At the HSE06 level, Mo2RhCo [Pmmm] (+2.4% [001] uniaxial strain) shows a density of states within about 0.2 eV of the Fermi level of 0.395 states/eV per atom, a mean Fermi velocity of 6.826 10⁵ m/s, an energy relative to the unstrained cell of 11.05 meV/atom and a uniaxial stress, positive in tension of 10.75 GPa. According to r2SCAN, In3AlPAs3 [R3m] has a lowest optical phonon at the zone centre (negative if imaginary) of 38.86 cm⁻¹. At the rVV10 level, W2Mo2Te3S3Se2 [Pm] (remark: doubtful: it relaxed to a cell whose proportions differ from the given one's by over 8%) shows a bulk modulus of 47 GPa. At the r2SCAN level, Cd2SnO4 [Pbam] shows a lattice constant a of 5.587 Å, a lattice constant b of 9.934 Å, a lattice constant c of 3.200 Å, a density of 7.621 g/cm³ and a mean distance to the nearest neighbour of 2.129 Å. When Cd2SnO4 (Pbam) is measured, a = 5.546, b = 9.888, c = 3.193 Å (diffraction, on the paper's own axes). According to PBEsol, RbTlInNbTe4 [I222] has a formation energy of -0.39 eV per atom. At the PET-OMat-S (machine-learned potential) level, In5GaP2Bi4 [C2] shows a shear modulus (Hill average) of 18.01 GPa, a Young's modulus (Hill average) of 46.43 GPa, a Poisson's ratio (Hill average) of 0.289, a longitudinal speed of sound in a polycrystal of 3.105 km/s, a transverse speed of sound in a polycrystal of 1.692 km/s and an elastic Debye temperature of 173.6 K. According to HSE06, GaIn2BP4 [Pm] has a density of 4.468 g/cm³, a mean distance to the nearest neighbour of 2.224 Å, a lattice constant a of 5.483 Å, a lattice constant b of 3.797 Å, a lattice constant c of 7.749 Å and a β of the conventional cell of 90.03 °. At the PBEsol level, Mo2NiRh [Cmmm] shows a formation energy of -0.08 eV per atom. At the HSE06 level, BeMgSe2 [P-4m2] shows a computed band gap of 3.73 eV. According to HSE12s+SOC, SrYAl4 [F-43m] has a volume of 21.8 Å³ per atom. According to r2SCAN, CsCN [Pmmn] has a volume of 31.4 Å³ per atom. At the r2SCAN level, tetragonal PbTiO3 [P4mm] (-1% biaxial strain in the (110) plane) shows a computed band gap of 2.11 eV.